{"formula": "VHfNbC3", "sg": "P-3m1, no. 164", "xc": "HISS+SOC", "calculated energy gap [eV]": 0.00}
{"formula": "MgZn2O3", "sg": "Immm, no. 71", "xc": "PBEsol+D3", "remark": "doubtful: it relaxed to a cell whose proportions differ from the given one's by over 8%", "calculated energy gap [eV]": 0.67, "experiment": "MgZn2O3 (alloy, P63mc): band gap 3.99 eV (film, optical transmission)"}
{"formula": "BaSrAuP", "sg": "F-43m, no. 216", "xc": "M06-2X", "calculated energy gap [eV]": 2.79}
{"formula": "ZrTeS4", "sg": "P2/m", "xc": "r2SCAN+D3(BJ)", "calculated energy gap [eV]": 1.17}
{"formula": "SrAl2Te2Se2", "sg": "Pnc2, no. 30", "xc": "HSE06", "calculated energy gap [eV]": 2.79}
{"formula": "Ta4GaSi", "sg": "I422, no. 97", "xc": "vdW-DF-cx", "calculated energy gap [eV]": 0.00}
{"formula": "ordered Ga0.25In0.75As", "sg": "P-3m1, no. 164", "xc": "v2-sregTM", "calculated energy gap [eV]": 0.00, "experiment": "Ga0.25In0.75As (alloy, F-43m): band gap 0.57 eV (12 K, band-to-band photoluminescence peak)"}
{"formula": "ordered Hg0.5Cd0.5Se", "sg": "R3m, no. 160", "xc": "HSE06", "calculated energy gap [eV]": 0.45}
{"formula": "HfIr", "sg": "Cmmm, no. 65", "xc": "rMS-RPBEl", "calculated energy gap [eV]": 0.00}
{"formula": "CdSnO3", "sg": "P21/m, no. 11", "xc": "HSE06", "calculated energy gap [eV]": 2.44, "experiment": "CdSnO3 (Pnma): optical gap 3.0 eV (at an unstated temperature)"}
{"formula": "WCrB2", "sg": "Amm2, no. 38", "xc": "HSE06", "calculated energy gap [eV]": 0.00}
{"formula": "WRu2Zn", "sg": "Fm-3m, no. 225", "case": "at 5 GPa", "xc": "WC", "calculated energy gap [eV]": 0.00}
{"formula": "LaPdGaAl2", "sg": "Imm2, no. 44", "xc": "HSE06", "calculated energy gap [eV]": 0.00}
{"formula": "Mg3TaN3", "sg": "Cmcm, no. 63", "case": "+1% biaxial strain in the (100) plane", "xc": "HSE12", "calculated energy gap [eV]": 0.23}
{"formula": "NbRh2Hg", "sg": "I4/mmm, no. 139", "xc": "PBEsol", "calculated energy gap [eV]": 0.00}
{"formula": "HgGeO3", "sg": "R-3c, no. 167", "xc": "rSCAN", "calculated energy gap [eV]": 0.52}
{"formula": "Pb3HgTe4", "sg": "R3m", "xc": "HSE06", "calculated energy gap [eV]": 1.00}
{"formula": "δ-Al3Ni2", "sg": "P-3m1", "xc": "HISS", "calculated energy gap [eV]": 0.00}
{"formula": "BeO2", "sg": "Pa-3, no. 205", "case": "+2% biaxial strain in the (001) plane, other dimensions held", "xc": "PBEsol", "calculated energy gap [eV]": 3.95}
{"formula": "BaSrCa2O8", "sg": "C2/m, no. 12", "xc": "GW (G0W0 from r2SCAN)", "calculated energy gap [eV]": 5.25}
{"formula": "SiWCN", "sg": "P3m1, no. 156", "xc": "LDA", "calculated energy gap [eV]": 0.00}
{"formula": "RuIr3", "sg": "P4/mmm, no. 123", "case": "on the lattice of FeIr3", "xc": "HSE06", "calculated energy gap [eV]": 0.00}
{"formula": "ZrN", "sg": "P-62m, no. 189", "xc": "HSE06", "calculated energy gap [eV]": 0.00, "experiment": "ZrN (Fm-3m): band gap 0 eV (a metal, no gap)"}
{"formula": "Zr4GaC2P", "sg": "P-6m2", "xc": "HSE06", "calculated energy gap [eV]": 0.00}